Computed values

With r2SCAN, we obtain for pseudo-hollandite TlCr5Se8 a volume of 21.8 Å³ per atom. When TlCr5Se8 (C2/m) is measured, the volume is 20.76 Å³/atom (diffraction).